compound & space group & functional & result & experiment \\
\hline
FeV2O4 & Fd-3m, no. 227 & GGA-PBEsol & unit cell dimension a 8.288 Å & a = 8.49 Å (H1_1 (spinel type), diffraction) \\
hydroxyl topaz (Al2SiO4(OH)2) & Pnma, no. 62 & r²SCAN & unit cell dimension a 8.952 Å; unit-cell parameter b 8.521 Å; lattice parameter c 4.668 Å & - \\
NaBO2 & R-3c, no. 167 & HSE06+D3 & unit cell dimension a 11.792 Å; lattice parameter c 6.256 Å & a = 11.925, c = 6.439 Å (X-ray diffraction) \\
YAH (YAlO3) & - & vdW-DF2 & unit cell dimension a 3.518 Å; lattice parameter c 11.625 Å & a = 3.678, c = 10.52 Å (hexagonal) \\
LaB6 & Pm-3m & DFT-LDA & unit cell dimension a 4.098 Å & a = 4.153 Å (cubic, CsCl type) \\
NaSc(SeO3)2 & Pnma, no. 62 & r²SCAN & unit cell dimension a 12.793 Å; unit-cell parameter b 5.497 Å; lattice parameter c 8.149 Å & a = 12.807, b = 5.465, c = 8.141 Å (298 K, diffraction, on the paper's own axes) \\
α-YAl3 & - & optB86b-vdW & unit cell dimension a 6.289 Å; lattice parameter c 4.562 Å & a = 6.276, c = 4.582 Å \\
UAs2 & P4/nmm & optB88-vdW & unit cell dimension a 3.979 Å; lattice parameter c 8.125 Å & a = 3.96 Å (tetragonal anti-Cu2Sb type, powder, energy-dispersive X-ray diffraction) \\
thiospinel CuRh2S4 & - & PBE+D3 & unit cell dimension a 9.749 Å & a = 9.88 Å (cuprorhodisite) \\
HfAu & P4/nmm, no. 129 & GGA-PBE & unit cell dimension a 3.513 Å; lattice parameter c 6.374 Å & a = 3.46 Å (TiCu type (B11)) \\
Na2MoO4 & Fd-3m, no. 227 & vdW-DF-cx & unit cell dimension a 9.146 Å & a = 9.108 Å (spinel, 298 K) \\
cristobalite-type BPO4 & I-4 & PBE+D3 & unit cell dimension a 4.357 Å; lattice parameter c 6.691 Å & a = 4.332, c = 6.64 Å (high-cristobalite type, X-ray diffraction) \\
Na2Zn3(SeO3)4 & C2/c & GGA-PBEsol & unit cell dimension a 12.265 Å; unit-cell parameter b 6.651 Å; lattice parameter c 14.702 Å; ∠(a, c) 90.15 ° & - \\
Ce3Pd3Bi4 & I-43d, no. 220 & rVV10 & unit cell dimension a 10.162 Å & a = 10.052 Å (X-ray diffraction) \\
Sr5Nb4O15 & P-3c1, no. 165 & B3LYP & unit cell dimension a 5.706 Å; lattice parameter c 23.268 Å & a = 5.666, c = 22.968 Å (293 K, diffraction) \\
D0a NbNi3 & - & optB88-vdW & unit cell dimension a 4.253 Å; unit-cell parameter b 5.108 Å; lattice parameter c 4.548 Å & a = 4.26, b = 5.116, c = 4.565 Å (diffraction, on the paper's own axes) \\